Q: What does HSE06 give for Cd$_{2}$PbZnSTe$_{3}$ (Amm2, orthorhombic) (in the unit cell of Cd$_{2}$HgZnSTe$_{3}$)?
A: The calculated band gap E$_{g}$ is 0.0 eV.

Task: estimate the HSE06 result for Ba$_{4}$RhAsBrCl (P2/m, monoclinic).
Answer: calculated band gap E$_{g}$ 1.2 eV

Q: What does WC+SOC give for AlB$_{3}$P$_{2}$As$_{2}$ (P3m1, trigonal) (biaxially strained by +1% in the (0001) plane)?
A: The calculated band gap E$_{g}$ is 0.0 eV.

Q: What does AM05 give for wurtzite GaN (P6$_{3}$mc, hexagonal) (biaxially strained by +1% in the (11$\bar{2}$0) plane)?
A: The calculated band gap E$_{g}$ is 1.8 eV.
When unstrained GaN (P63mc) is measured, the band gap is 3.39 eV (300 K).

Q: What does HSE06 give for Zr6PtSi2 (P-62m)?
A: The calculated band gap E$_{g}$ is 0.0 eV.

Q: What does LDA give for KGaGe (P6$_{3}$/mmc, hexagonal) (in the unit cell of KGaSi) (remark: doubtful: the gap is so narrow that the bands may be crossed or inverted)?
A: The calculated band gap E$_{g}$ is 0.1 eV.

Q: What does PBEsol give for Li$_{2}$ClI (I$\bar{4}$2d, tetragonal) (biaxially strained by -1.5% in the (001) plane)?
A: The calculated band gap E$_{g}$ is 4.4 eV.

Task: estimate the GW (G0W0@HSE06) result for Cu3AgCl4 (I-42m) (+1.6% biaxial strain in the (001) plane).
Answer: calculated band gap E$_{g}$ 2.4 eV

Q: What does evGW0@r2SCAN give for Zn$_{2}$GeO$_{4}$ (I$\bar{4}$2m, tetragonal)?
A: The calculated band gap E$_{g}$ is 4.8 eV.
Experimentally, Zn2GeO4 (R-3) has a band gap of 4.68 eV.

Q: What does optB88-vdW give for In3GaP4 (P-43m)?
A: The calculated band gap E$_{g}$ is 0.6 eV.
As measured, In0.75Ga0.25P (P63mc) has a band gap of 1.6 eV (nanostructure, 10 K, photoluminescence assigned to band-to-band emission).

Task: estimate the HSEsol result for Mn$_{2}$Pd$_{3}$Cu (P4/mmm, tetragonal) (remark: doubtful: it relaxed to a cell whose proportions differ from the given one's by over 8%).
Answer: calculated band gap E$_{g}$ 0.0 eV

Q: What does LDA give for BaSbAs (Amm2, orthorhombic) (under an applied pressure of 1.5 GPa)?
A: The calculated band gap E$_{g}$ is 0.0 eV.

Task: estimate the PBEsol+DMFT result for Ca2Rh3Zn (R-3m).
Answer: calculated band gap E$_{g}$ 0.0 eV

Q: What does HSE06 give for Rb$_{2}$TlSbO$_{4}$ (Imm2, orthorhombic) (in the unit cell of Rb$_{2}$TlPO$_{4}$)?
A: The calculated band gap E$_{g}$ is 4.0 eV.

Task: estimate the optB88-vdW result for CaMgScIn (F$\bar{4}$3m, cubic).
Answer: calculated band gap E$_{g}$ 0.0 eV

Q: What does HSE06 give for Sn4S3Se3Te2 (P3m1)?
A: The calculated band gap E$_{g}$ is 0.0 eV.